DFT results

At the PBE level, Ga3As2P(100) (I-4m2) (10.0 Å thick film) shows an ionization potential (IP) of 5.0 eV.

At the PBE+D4 level, Al4InAs4Sb(010) (Imm2) (8.2 Å thick film) shows an ionization potential (IP) of 5.0 eV.

At the HSE06@PBE level, RbO3Cl(11-20) (R3m) (12.1 Å thick film) shows an ionization potential (IP) of 7.5 eV.

According to rev-vdW-DF2, a sheet of O1-NiO2 (P-3m1) (2 layers) has an ionization potential (IP) of 8.2 eV.

According to HSE06@PBE, AgLiCl2(110) (P4/mmm) (5.3 Å thick film) has an ionization potential (IP) of 6.5 eV.

According to HSE06@PBE, a sheet of HfSSe (P21/m) (1 layer) has an ionization potential (IP) of 6.3 eV.

According to WC, the (11-20) surface of PbSnSTe (R3m) (8.6 Å film) has an ionization potential (IP) of 4.6 eV.

At the PBE level, Sc2YN3(010) (Immm) (6.9 Å thick film) shows an ionization potential (IP) of 3.3 eV.

According to HSEsol, beta-cristobalite SiO2(110) (I-42d) (7.1 Å thick film) has an ionization potential (IP) of 9.4 eV. As measured, SiO2 (amorphous) has an ionisation energy of 9.4 eV.

At the r²SCAN level, HfK4CS6(010) (Imm2) (11.3 Å thick film) shows an ionization potential (IP) of 5.1 eV.

At the rev-vdW-DF2 level, a sheet of 1T-HfS2 (P-3m1) (3 layers) shows an ionization potential (IP) of 6.5 eV.

At the PBE+D3 level, a freestanding sheet of BiSbSe3 (R3m) (N = 3 layers) (remark: doubtful) shows an ionization potential (IP) of 5.4 eV.

According to PBEsol, α-CsCl(110) (5.7 Å thick film) has an ionization potential (IP) of 5.5 eV. Experimentally, CsCl (Pm-3m) has an ionisation energy of 7.71 eV (photoelectric threshold).

At the HSE06 level, alpha-CdSO4(100) (9.9 Å thick film) shows an ionization potential (IP) of 8.9 eV.

At the PBE level, the (110) surface of HgTe (F-43m) (7.0 Å film) shows an ionization potential (IP) of 5.0 eV. When HgTe (F-43m) is measured, the ionisation energy is 5.5 eV (photoelectric threshold).

At the HSE06@PBE level, a neutral selenium-on-sulfur antisite defect (site 2 of 3) in a sheet of ordered WS1.5Se0.5 (36-site supercell) (remark: doubtful) shows an ionization potential (IP) of 5.5 eV.

According to PBE, the (001) surface of MgTiN2 (Pnma) (7.1 Å film) has an ionization potential (IP) of 4.4 eV.

At the PBE0@PBE level, the (11-20) surface of MgZnO2 (P3m1) (9.8 Å film) shows an ionization potential (IP) of 7.6 eV.

At the PBE+D3 level, a freestanding sheet of GaInSSe (R3m) (N = 2 layers) (remark: doubtful) shows an ionization potential (IP) of 5.3 eV.

According to r2SCAN+D3(BJ)-ATM, vacancy-ordered double perovskite PtCs2Br6(110) (11.3 Å thick film) has an ionization potential (IP) of 6.6 eV.

At the PBE level, Hg2CdSeTe2(11-20) (P3m1) (6.9 Å thick film) shows an ionization potential (IP) of 5.2 eV.

At the HSE06@PBE level, layered hexagonal AlN(11-20) (16.5 Å thick film) shows an ionization potential (IP) of 5.4 eV. When AlN (P63mc) is measured, the ionisation energy is 9.5 eV (air-exposed epitaxial film, unchanged after sputter and anneal, synchrotron ARUPS).

According to HSE06@PBE, a sheet of SnO (Pmn21) (1 layer) has an ionization potential (IP) of 6.0 eV. Measurements on SnO (P4/nmm) find an ionisation energy of 4.65 eV (film, p-type, measured in air, photoelectron spectroscopy in air).

According to rev-vdW-DF2, a freestanding sheet of PtAsF (P3m1) (1L) (remark: doubtful) has an ionization potential (IP) of 6.2 eV.

According to HSE06@PBE, a freestanding sheet of 1T-SnSSe (N = 2 layers) (remark: doubtful) has an ionization potential (IP) of 6.8 eV.

At the RPBE+D3 level, wurtzite GaP(11-20) (P63mc) (5.7 Å thick film) shows an ionization potential (IP) of 5.5 eV. Experimentally, GaP (F-43m) has an ionisation energy of 6 eV (approximate).

According to optB88-vdW, the (100) surface of In4GaP5 (Imm2) (8.2 Å film) has an ionization potential (IP) of 5.3 eV.

According to PBE, 2H-Si0.5Ge0.5(10-10) (d_slab = 10.3 Å, hydrogen termination) has an ionization potential (IP) of 4.4 eV.

According to PBE+D3(BJ), a freestanding sheet of Bi2MnSe2Te2 (R-3m) (N = 2 layers) has an ionization potential (IP) of 4.6 eV.

At the PBE+D3(BJ) level, a freestanding sheet of NbScP2Br2 (Pm) (N = 3 layers) (remark: doubtful) shows an ionization potential (IP) of 5.6 eV.

At the AM05 level, GaInS3(010) (Cc) (6.7 Å thick film) shows an ionization potential (IP) of 6.2 eV.

At the HSEsol level, the (111) surface of Cu2O (Pn-3m) (7.3 Å film) shows an ionization potential (IP) of 5.8 eV. Experiment gives the (111) surface of Cu2O (Pn-3m) an ionisation energy of 5.54 eV (cuprite, simple cubic, (111) face, 300 K, photoemission with 6 eV laser light).